Computed values

r2SCAN+rVV10 predicts that orthorhombic potassium tetracyanoplatinate (space group Pccn) has a volume of 18.8 Å³/atom. As measured, K2Pt(CN)4 (Pccn) has a volume of 19.88 Å³/atom (diffraction).
the study of a defect in HSE06 (with r2SCAN+rVV10's lattice and size correction) predicts that interstitial Li in PN5S3F2 (space group R3m) has a defect's donor level by HSE06, below the conduction-band bottom of 1.41 eV, a defect's acceptor level by HSE06, above the valence-band top of 3.23 eV and a defect's deepest level by HSE06, from the nearer band edge of 1.41 eV.
r²SCAN predicts that Mg(BF4)F (space group C2/c) has a formation energy of -3.39 eV/atom.
r²SCAN gives monoclinic O4RuZn (space group P21/c) a net magnetic moment of 0.00 μB/atom.
r²SCAN gives Sr2Ti6O11N2 (space group C2/m) a volume of 12.3 Å³/atom.
r2SCAN+rVV10 gives NaAlSe2 (space group I4/mcm) a net magnetic moment of 0.00 μB/atom.
r2SCAN+U predicts that rhombohedral Mn4RbSe8 (space group R-3m) (remark: the magnetic order is undecided) has a net magnetic moment of 1.00 μB/atom.
HSE06 predicts that Bi4SnTe7 (space group P-3m1) has a calculated band gap of 0.81 eV.
PBEsol gives Sc4Bi3Te (space group Cmmm) a volume of 25.8 Å³/atom.
r²SCAN gives the (001) surface of orthorhombic CoFeMn2P2 (space group Pmc21) a surface energy of 1.85 J/m2.
a Pourbaix diagram (r2SCAN, with tabulated energies of ions and oxides) gives triclinic Cd3In6Mg2 (space group P-1) (pH: 7) a driving force to decompose in water at pH 7 and 1.23 V of 4.36 eV per atom, a share of its atoms other than O and H that dissolve or leave as gas at pH 7 and 1.23 V of 46 % and a volume of the solids with oxygen that it turns into at pH 7 and 1.23 V, over its own of 1.5.
r²SCAN gives tetragonal NdNiP2 (space group I-4m2) a formation energy of -1.11 eV/atom.
r²SCAN gives tetragonal La5Si4 (space group P41212) (remark: the magnetic order is undecided) a largest atomic moment of 0.22 μB, a magnetisation of 0.09 T, a size of the spin polarisation at Fermi level of 23 % and a lead of parallel spins over the best other order of 2 meV per magnetic atom.
r²SCAN predicts that the (11-1) surface of Sc2GeO5 (space group C2/c) has a surface energy of 1.12 J/m2.
r²SCAN predicts that the (114) surface of tetragonal As16Be8HfSn7 (space group I-4) has a surface energy of 0.88 J/m2.
band alignment (HSE06, as a correction to r2SCAN+rVV10) gives the (100) surface of tetragonal Ga4Sb2SeSn (space group I-42m) (remark: about 0.4 eV less on a face of like energy) a barrier for electrons from silicon by HSE06 at the most stable face of 0.58 eV.
r²SCAN gives orthorhombic In4O9Sb2 (space group Pbam) a formation energy of -1.63 eV/atom.
PBE0 gives monoclinic GeO8Ti3 (space group P2/m) a formation energy of -2.82 eV/atom.
HSE06 predicts that tetragonal Cs2F4Zn (space group I4/mmm) has a calculated band gap of 7.06 eV.
r2SCAN+rVV10 predicts that 1T-hafnium diselenide (without spin polarization) has a formation energy of -1.54 eV/atom.
the study of doping limits (r2SCAN, against HSE06's band edges) predicts that cubic barium oxide (space group F-43m) has a n-type doping limit below the conduction-band bottom of -0.99 eV and a p-type doping limit above the valence-band top of -0.07 eV.
PBEsol predicts that hexagonal Hf5Si3 (space group P63/mcm) has a volume of 18.0 Å³/atom.
r²SCAN predicts that the (11-20) surface of rhombohedral Al4Co5Mn (space group R-3m) has a work function of 4.79 eV.
r²SCAN predicts that the (21-31) surface of hexagonal La3Pt5 (space group P-62m) has a surface energy of 1.15 J/m2.
HSE06 predicts that monoclinic Cd3Cl8Li2 (space group C2/m) has a calculated band gap of 4.96 eV.
derived from a search for surface states (r2SCAN) gives tetragonal Ga2MgN4Si (space group I-42m) (remark: may differ on a face or cut of like energy) a share of the crystal's semilocal gap that the face keeps of 76 %.
r²SCAN gives the (21-30) surface of hexagonal BaPt (space group P63/mmc) a surface energy of 0.68 J/m2.
r2SCANh gives chalcopyrite copper aluminum disulfide (space group I-42d) a calculated least direct gap of 3.01 eV, a density of 3.49 g/cm³ and an energy above competing phases of -92 meV/atom. Measurements on it find a band gap of 3.49 eV (300 K, optical) and a density of 3.45 g/cm³.
r²SCAN predicts that tetragonal AlGaMg (space group I41/amd) has a formation energy of -0.04 eV/atom.
r²SCAN gives the (111) surface of monoclinic CaFeLaO6Sn (space group Pc) a surface energy of 1.26 J/m2.
r²SCAN predicts that Fe5Si3O12 (space group Cc) has a density of 4.60 g/cm³, an energy above competing phases of 123 meV/atom and a cohesive energy of 5.67 eV/atom.
r2SCAN+U gives monoclinic Al7MoO32W8 (space group Cm) a bulk modulus of 227 GPa.